## HfZr$_4$C$_2$N$_3$ (Cm), P$_{C}$ center (next to 2 Hf and 4 Zr), 1 in 6
r2SCAN meta-GGA results
substitution energy: 1.4 eV

## AlGa$_3$PAs$_3$ (Pm)
GFN1-xTB (tight binding) results
volume: 23 Å^3/atom

## CoNiCu (P3m1), neutral Co$_{Cu}$ center, 27-atom cell
DFT-LDA results
average outward displacement of the defect's nearest neighbors: -0.015 Å
greatest distance moved by any host atom: 0.034 Å

## fcc Ir, (110) slab, 8.1 Å film
optB88-vdW results
DOS near E$_F$ (about ±0.2 eV): 1.192 states/eV per atom

## 3R-MoSe$_2$
rev-vdW-DF2 results
volume: 20 Å^3/atom

## NaCl-type HfC, (001) slab, 13.8 Å film
GGA-PBEsol results
average distance from each atom to its closest neighbor: 2.257 Å
separation of the film's two opposite outermost atomic planes: 11.53 Å
shortest interatomic distance: 2.202 Å

## TaNb$_3$C$_2$N$_2$ (I4/mmm)
GGA-PBEsol results
formation energy: -0.9 eV per atom

## NaInSe$_2$ (R$\bar{3}$m), (11$\bar{2}$0) slab, 6.0 Å film
vdW-DF results
remark: doubtful: it includes the strain energy of another functional's geometry
surface energy: 0.5 J/m2

## MgCd2S3 (I-4m2), As substituting for S (next to 4 Cd), 1 in 15
PBEsol0 results
remark: doubtful
calculated largest E$_g$ near the Fermi energy: 1.415 eV

## WZr$_3$Se$_8$ (Pmm2)
rev-vdW-DF2 results
formation energy: -1.0 eV per atom

## WMoS2Se2 (P-6m2), As substituting for S, under +1.5% of biaxial strain in the (0001) plane (on the ordered crystal's own axes), 25% As
RPBE results
calculated highest occupied to lowest unoccupied eigenvalue gap: 0.000 eV

## BaTiO3 (Cmm2), neutral O vacancy (5-fold site), under +2.4% of biaxial strain in the (110) plane, 40-atom cell
GGA-PBE results
average outward displacement of the defect's nearest neighbors: 0.358 Å
greatest distance moved by any host atom: 0.358 Å

## MgCu$_2$ (R$\bar{3}$m), Cd$_{Mg}$ center, under -1.5% of biaxial strain in the (111) plane, 1 in 8
GGA-PBEsol results
substitution energy: 0.3 eV

## zinc-blende ZnSe, (110) slab, 8.0 Å film
GGA-PBE results
calculated energy band gap: 2.1 eV
measured: bulk ZnSe (F-43m): band gap 2.82 eV

## GeCSi$_6$ (Cm)
GGA-PBE results
mean separation ⟨d⟩ between germanium and its 4 closest neighbors: 2.327 Å
mean separation ⟨d⟩ between carbon and its 4 closest neighbors: 2.059 Å

## zinc-blende GaP (F$\bar{4}$3m), (110) slab, 9.6 Å film
SCAN results
conduction band minimum below the vacuum level: 4.4 eV
measured: electron affinity 3.74 eV ((110) face, photoemission ionisation energy less the band gap)

## LiCuBr$_2$ (Pmn2$_1$), (100) slab, 8.0 Å film
HSEsol results
calculated minimum direct energy gap: 3.697 eV

## Ta4Nb4C5P3 (Cm)
PET-OMat-S (machine-learned potential) results
bulk modulus B$_0$: 208 GPa

## GaAlO$_3$ (R32), neutral V$_{Ga}$ center, 40-atom cell, from the pure elements
PET-OMat-S (machine-learned potential) results
formation energy E$_f$: 8.3 eV

## wurtzite BN, (10$\bar{1}$0) slab, 6.6 Å film
non-SCC DFTB+LJ (tight binding) results
surface energy: -2.0 J/m2

## CoSe (P4/nmm), sheet, 4 layers
DFT-LDA results
electron work function: 4.0 eV

## Pt$_4$Ni$_4$Ge$_3$Si$_5$ (Pm), Fe$_{Ni}$ center (next to 4 Pt and 6 Si), 1 in 8
r2SCAN meta-GGA results
DOS near E$_F$ (about ±0.4 eV): 0.254 states/eV per atom

## zinc-blende GaAs
GGA-PBE results
G$_{VRH}$: 40.30 GPa
polycrystalline Young's modulus (Hill): 99.11 GPa
stiffness matrix element C11: 99.15 GPa
stiffness matrix element C12: 42.07 GPa
stiffness matrix element C44: 50.78 GPa
VRH Poisson's ratio: 0.230
measured: shear modulus 48.7 GPa, Young's modulus 119 GPa (single crystal), C11 119 GPa (zincblende, 300 K, recommended value), C12 53.2 GPa, C44 59.4 GPa (zinc blende, 300 K), Poisson's ratio 0.29 (sphalerite)

## FeAg$_3$ (Pm$\bar{3}$m)
MACE-MPA-0 (machine-learned potential) results
remark: not the ground state
G$_{VRH}$: 30.75 GPa
polycrystalline Young's modulus (Hill): 83.24 GPa
frequency of the highest optical mode at Γ in the computed cell: 168.1 cm-1
mixing enthalpy (reference states: Ag and Fe, both in space group Fm$\bar{3}$m): 324.2 meV/atom
VRH Poisson's ratio: 0.353
longitudinal sound speed in the polycrystalline material: 3.798 km s⁻¹